First-principles data

r²SCAN run on Ba7Ge(BO3)6 (R-3) finished: theoretical direct band gap = 4.71 eV
r2SCAN+rVV10 run on FrCl5 (C2/m) finished: theoretical direct band gap = 2.65 eV, bandgap calculated with spin–orbit coupling (SOC) = 2.50 eV, theoretical min. direct gap (incl. SOC) = 2.64 eV
HSE06 run on C12H12Cl3NO2 (P-1) finished: theoretical direct band gap = 1.79 eV, bandgap calculated with spin–orbit coupling (SOC) = 1.75 eV
GW (G0W0@HSE06) run on SrZn2Sb2 (P-3m1) finished: theoretical direct band gap = 0.54 eV, Z factor at the valence band edge = 0.78, quasiparticle weight at the conduction band minimum = 0.79; vs measured: band gap = 0.27 eV (polycrystal, thermal gap from the Seebeck maximum)